{"formula": "tetragonal Cu₂ZrSc₃", "sg": "#123", "case": "+2.4% isotropic strain within the (001) plane", "xc": "r2SCAN+D3(BJ)+SOC", "remark": "doubtful", "strain energy [meV/atom]": 10.13}
{"formula": "tetragonal Zn₂MgO₃", "sg": "#119", "xc": "mBJ", "calculated E_g (direct) [eV]": 3.270, "measured": "Zn2MgO3 (alloy, P63mc): band gap 3.99 eV (film, optical transmission)"}